Computed values

1. monoclinic Al3 Ga1 In2 P6 [#8]: GGA-PBE empirically estimated Vickers hardness 6.254 GPa, longitudinal wave velocity of the polycrystalline aggregate 6.080 km/s, isotropic aggregate V$_{S}$ 3.454 km/s, Debye temperature from elastic wave velocities 404.5 K
2. trigonal Ge1 Si9 Sn2 [#157]: r²SCAN empirically estimated Vickers hardness 8.534 GPa, longitudinal wave velocity of the polycrystalline aggregate 6.731 km/s, isotropic aggregate V$_{S}$ 4.041 km/s, Debye temperature from elastic wave velocities 471.4 K
3. cubic Al4 As1 P3 [#215]: GGA-PBEsol empirically estimated Vickers hardness 6.655 GPa, longitudinal wave velocity of the polycrystalline aggregate 7.218 km/s, isotropic aggregate V$_{S}$ 4.023 km/s, Debye temperature from elastic wave velocities 483.2 K
4. Al4As3P [P-43m]: LAK empirically estimated Vickers hardness 7.603 GPa, longitudinal wave velocity of the polycrystalline aggregate 6.618 km/s, isotropic aggregate V$_{S}$ 3.900 km/s, Debye temperature from elastic wave velocities 453.8 K
5. In3Al2GaN6 [P31m]: GGA-PBE empirically estimated Vickers hardness 11.05 GPa, longitudinal wave velocity of the polycrystalline aggregate 6.561 km/s, isotropic aggregate V$_{S}$ 3.592 km/s, Debye temperature from elastic wave velocities 501.2 K
6. trigonal Al1 Ga3 In2 N6 [#157]: GGA-PBEsol empirically estimated Vickers hardness 12.89 GPa, longitudinal wave velocity of the polycrystalline aggregate 6.810 km/s, isotropic aggregate V$_{S}$ 3.741 km/s, Debye temperature from elastic wave velocities 535.4 K
7. orthorhombic Al2 Ga1 In1 Sb4 [#25]: GGA-PBE empirically estimated Vickers hardness 3.958 GPa, longitudinal wave velocity of the polycrystalline aggregate 4.094 km/s, isotropic aggregate V$_{S}$ 2.345 km/s, Debye temperature from elastic wave velocities 245.3 K
8. cubic N4 Sn3 [#220]: r²SCAN empirically estimated Vickers hardness 7.326 GPa [observed: N4 Sn3 (Fd-3m): nanoindentation hardness = 13 GPa (polycrystal, load 0.003 N, nanoindentation)]
9. orthorhombic Al4 As6 Ga1 In1 [#21]: GGA-PBEsol empirically estimated Vickers hardness 5.638 GPa, longitudinal wave velocity of the polycrystalline aggregate 5.230 km/s, isotropic aggregate V$_{S}$ 2.934 km/s, Debye temperature from elastic wave velocities 338.6 K
10. tetragonal Al8 As1 P3 Sb4 [#119]: GGA-PBEsol empirically estimated Vickers hardness 5.292 GPa, longitudinal wave velocity of the polycrystalline aggregate 5.571 km/s, isotropic aggregate V$_{S}$ 3.108 km/s, Debye temperature from elastic wave velocities 352.8 K
11. rhombohedral Ga1 In3 P3 Sb1 [#160]: r²SCAN empirically estimated Vickers hardness 5.078 GPa, longitudinal wave velocity of the polycrystalline aggregate 4.687 km/s, isotropic aggregate V$_{S}$ 2.609 km/s, Debye temperature from elastic wave velocities 290.4 K